With PET-MAD-S 1.6 (machine-learned potential), we obtain for Hf4Ru (P-1) a mean atomic volume of 20.1 Å³ per atom. Calculations on BiTeS (C2/m, monoclinic) with PBEsol yield a mean atomic volume of 29.5 Å³ per atom. Calculations on Y4IrSe3 (Cmmm) with r²SCAN yield a mean atomic volume of 24.5 Å³ per atom. Calculations on Co$_{3}$AgCu$_{2}$ (Pm, monoclinic) with EAM (force field) yield a mean atomic volume of 12.6 Å³ per atom. With PBEsol, we obtain for Pd$_{3}$Cu$_{2}$In (Cmmm, orthorhombic) a mean atomic volume of 14.3 Å³ per atom. Calculations on Ba$_{2}$Ca$_{2}$MnCoN$_{4}$ (Cm, monoclinic) with PBEsol yield a mean atomic volume of 18.7 Å³ per atom. With r²SCAN, we obtain for ordered Ta$_{0.5}$Nb$_{2.5}$Cd$_{2}$ (Cmmm, orthorhombic) a mean atomic volume of 19.2 Å³ per atom. With r²SCAN, we obtain for AcLa$_{2}$O$_{4}$Br (P4/mmm, tetragonal) a mean atomic volume of 20.8 Å³ per atom. With TM, we obtain for ordered Sc$_{3}$Te$_{0.5}$Se$_{0.5}$ (Amm2, orthorhombic) a mean atomic volume of 22.1 Å³ per atom. Calculations on Y$_{3}$LuS$_{4}$Te$_{2}$ (C2, monoclinic) with PBEsol (remark: doubtful: it relaxed to a cell whose proportions differ from the given one's by over 8%) yield a mean atomic volume of 28.7 Å³ per atom. Calculations on Ca$_{6}$CuPd$_{2}$Au$_{3}$ (Cmmm, orthorhombic) with SevenNet-0 (machine-learned potential) yield a mean atomic volume of 23.4 Å³ per atom. With MACE-MPA-0 (machine-learned potential), we obtain for SrLa$_{4}$Te$_{5}$ (I4/mmm, tetragonal) a mean atomic volume of 34.6 Å³ per atom. Calculations on TiVO$_{4}$ (P2$_{1}$2$_{1}$2$_{1}$, orthorhombic) with r²SCAN yield a mean atomic volume of 10.5 Å³ per atom. With r²SCAN, we obtain for K$_{4}$Ag$_{2}$SbBi (Amm2, orthorhombic) a mean atomic volume of 35.0 Å³ per atom. With r²SCAN, we obtain for NbMo$_{5}$W (Pm, monoclinic) a mean atomic volume of 16.0 Å³ per atom. With MACE-MPA-0 (machine-learned potential), we obtain for ZrVO$_{4}$F (C2/m, monoclinic) a mean atomic volume of 14.2 Å³ per atom. Calculations on CoCu$_{4}$Al$_{5}$ (C2/m, monoclinic) with PET-OMat-S (machine-learned potential) yield a mean atomic volume of 13.7 Å³ per atom. Calculations on InAlGaP3 (Cm) with PET-OMAD-S (machine-learned potential) yield a mean atomic volume of 22.0 Å³ per atom. With PBEsol, we obtain for CaNbO4 (P-1) a mean atomic volume of 14.0 Å³ per atom. With PET-MAD-S 1.6 (machine-learned potential), we obtain for CaLaPd$_{2}$P$_{2}$ (C2/m, monoclinic) a mean atomic volume of 20.4 Å³ per atom. Calculations on Sr$_{2}$MgIn$_{2}$ (P4/mbm, tetragonal) with r2SCAN+D3(BJ) yield a mean atomic volume of 32.7 Å³ per atom. Calculations on ScHfRhZn (P4mm, tetragonal) with r²SCAN yield a mean atomic volume of 17.6 Å³ per atom. Calculations on MgYAl (P$\bar{6}$2m, hexagonal) with r2SCAN+SOC yield a mean atomic volume of 23.7 Å³ per atom. Experiment gives Fe (Im-3m) a volume of 11.64 Å³/atom (10 K, diffraction). Calculations on Fe (iron) (P6/mmm, hexagonal) with HSE06 (remark: doubtful) yield a mean atomic volume of 13.0 Å³ per atom. With MACE-MPA-0 (machine-learned potential), we obtain for Fe4CoSi (P4/mmm) a mean atomic volume of 11.4 Å³ per atom. Measurements on TaSi2 (P6422) find a volume of 14.47 Å³/atom (diffraction). Calculations on TaSi2 (I4/mmm) with PET-OMat-S (machine-learned potential) yield a mean atomic volume of 14.8 Å³ per atom. Calculations on Ru$_{4}$Bi$_{7}$Pb (Cm, monoclinic) with HSE06 yield a mean atomic volume of 23.6 Å³ per atom. With PBEsol, we obtain for CdZn$_{3}$Se$_{2}$Te$_{2}$ (P3m1, trigonal) a mean atomic volume of 26.5 Å³ per atom. Calculations on MoIr$_{8}$ (I4/mmm, tetragonal) with PET-MAD-S 1.6 (machine-learned potential) yield a mean atomic volume of 14.4 Å³ per atom. Calculations on CaZn2GaAl (I-4m2) with r²SCAN yield a mean atomic volume of 18.8 Å³ per atom. In experiments on HfGe2 (Cmcm), the volume is 18.03 Å³/atom (diffraction). With PBEsol, we obtain for HfGe2 (P6222) a mean atomic volume of 17.2 Å³ per atom. With r²SCAN, we obtain for Li2PbSnS2Se2 (P2) a mean atomic volume of 24.1 Å³ per atom.